Experimentally, TaLuO4 (P2/c) has a volume of 11.92 Å³/atom (diffraction). According to PET-OMat-S+D3(BJ) (machine-learned potential), TaLuO₄ (space group #166) has a cell volume per atom of 10.9 Å³/atom. At the optB88-vdW level, Bi₂K (space group #227) shows a cell volume per atom of 37.3 Å³/atom. According to r²SCAN, ordered Ta₁.₅Nb₁.₅CN₂ (space group #8) has a cell volume per atom of 10.8 Å³/atom. As measured, Si (Fd-3m) has a volume of 20.02 Å³/atom (298 K, diffraction). At the GFN1-xTB (tight binding) level, hexagonal diamond Si (space group #194) shows a cell volume per atom of 22.0 Å³/atom. According to SevenNet-0 (machine-learned potential), ZrBi₂PbO₆ (space group #155) (under 6 GPa) has a cell volume per atom of 15.6 Å³/atom. According to rev-vdW-DF2, Ge2SbAuTe5 (space group P3m1) has a cell volume per atom of 27.6 Å³/atom. In the lab, Ti (P63/mmc) shows a volume of 17.64 Å³/atom (diffraction). At the GGA-PBE level, α-Ti (space group #194) shows a cell volume per atom of 17.4 Å³/atom. At the MACE-MPA-0 (machine-learned potential) level, MnFePtNi5 (space group P4/mmm) shows a cell volume per atom of 12.0 Å³/atom. In experiments on SiC (R3m), the volume is 10.36 Å³/atom (diffraction). According to GFN1-xTB (tight binding), SiC (space group #8) has a cell volume per atom of 11.9 Å³/atom. Measurements on Y (P63/mmc) at ambient pressure find a volume of 33.79 Å³/atom (diffraction). According to PET-MAD-S 1.6 (machine-learned potential), hcp Y (space group P63/mmc) (at 2 GPa) has a cell volume per atom of 31.9 Å³/atom. At the r²SCAN level, PtLi₂C₂ (space group #164) shows a cell volume per atom of 13.3 Å³/atom. At the GGA-PBE level, HfSi₂O₆ (space group #5) shows a cell volume per atom of 16.2 Å³/atom.